{"compound": "lithium indium oxide", "space_group": "I4_1/amd", "system": "under biaxial strain of -1.2% in the (001) plane", "experiment": "unstrained LiInO2 (tetragonal, I41/amd): band gap = 4.0 eV (powder, UV-vis diffuse reflectance)", "method": "PBE+D3(BJ)", "calculated band gap [eV]": 1.96}
{"compound": "potassium chromium disulfide", "space_group": "R-3m", "system": "AFM, alternating (10-11) planes", "method": "WC", "calculated band gap [eV]": 1.29}
{"compound": "LaNaTa2O7", "space_group": "I-4m2", "method": "GGA-PBEsol", "calculated band gap [eV]": 2.21}
{"compound": "bct tin", "space_group": "I4/mmm", "system": "I4/mmm starting geometry", "experiment": "Sn (α): band gap = 0.0 eV (300 K, direct)", "method": "optB88-vdW", "calculated band gap [eV]": 0.00}
{"compound": "Mg2ZrHfO6", "space_group": "P4/mmm", "method": "AM05", "calculated band gap [eV]": 0.77}
{"compound": "PbCdO2", "space_group": "P4/mmm", "method": "HSEsol+SOC", "calculated band gap [eV]": 0.00}
{"compound": "InGaAl2N4", "space_group": "Cm", "system": "-1% biaxial strain in the (001) plane", "method": "PBEsol+D3", "calculated band gap [eV]": 1.73}
{"compound": "CaYbMg4Bi4", "space_group": "C2/m", "system": "in the unit cell of SrYbMg4Bi4", "method": "GGA-PBEsol", "remark": "4f levels left out", "calculated band gap [eV]": 0.40}
{"compound": "ordered Ga0.5Al0.5Sb", "space_group": "P3m1", "system": "uniaxial strain ε = +1.5% along [11-20]", "method": "PBE+D3", "calculated band gap [eV]": 0.23}
{"compound": "BeZnSe2", "space_group": "P3m1", "system": "+1.5% shear deformation between [0001] and [11-20]", "method": "HSE06@PBE", "calculated band gap [eV]": 3.13}
{"compound": "lithium lead iodide", "space_group": "Pm-3m", "method": "PBEsol0", "calculated band gap [eV]": 2.49}
{"compound": "Ag5Hg", "space_group": "P3m1", "method": "LDA", "calculated band gap [eV]": 0.00}
{"compound": "wurtzite magnesium selenide", "space_group": "P6_3mc", "system": "under biaxial strain of +3% in the (11-20) plane", "experiment": "unstrained MgSe (zinc blende, F-43m): band gap = 4.05 eV (300 K)", "method": "HSE03", "calculated band gap [eV]": 3.16}
{"compound": "GeSi2O6", "space_group": "C222", "system": "+3% strain along [001], no Poisson relaxation", "method": "HSE06@PBE", "calculated band gap [eV]": 6.30}
{"compound": "YSb5O12", "space_group": "R-3m", "method": "HSE06@PBE", "calculated band gap [eV]": 4.46}
{"compound": "ZrMoO6", "space_group": "Pmm2", "system": "under biaxial strain of -3% in the (100) plane, other dimensions fixed", "method": "RPBE", "calculated band gap [eV]": 0.00}
{"compound": "Li5HfP3", "space_group": "C2/c", "method": "HSEsol", "calculated band gap [eV]": 1.58}
{"compound": "Li2PbGeS4", "space_group": "I-4", "system": "under biaxial strain of -2% in the (001) plane", "experiment": "unstrained Li2PbGeS4 (I-42m): band gap = 2.41 eV", "method": "GGA-PBEsol", "calculated band gap [eV]": 1.11}
{"compound": "SnO2", "space_group": "P3221", "experiment": "SnO2 (P42/mnm): band gap = 3.6 eV (n-type)", "method": "PBE0", "calculated band gap [eV]": 4.14}
{"compound": "1T-hafnium diselenide", "space_group": "P-3m1", "system": "under biaxial strain of -4.5% in the (0001) plane", "experiment": "unstrained HfSe2 (P-3m1): band gap = 1.1 eV", "method": "PBE+D3(BJ)", "calculated band gap [eV]": 0.00}
{"compound": "Hg2ZnS2Se", "space_group": "P3m1", "system": "-3% strain along [1-100], no Poisson relaxation", "method": "GGA-PBE", "calculated band gap [eV]": 0.00}
{"compound": "YScTaNbO8", "space_group": "P2", "system": "-3.6% uniaxial strain along [001]", "method": "LDA", "calculated band gap [eV]": 3.62}
{"compound": "ordered In0.5Al0.5P0.5As0.5", "space_group": "R3m", "method": "B3PW91", "calculated band gap [eV]": 2.36}
{"compound": "ordered Ge0.5Si0.5C", "space_group": "P-6m2", "system": "under 8 GPa", "method": "optB88-vdW", "calculated band gap [eV]": 0.88}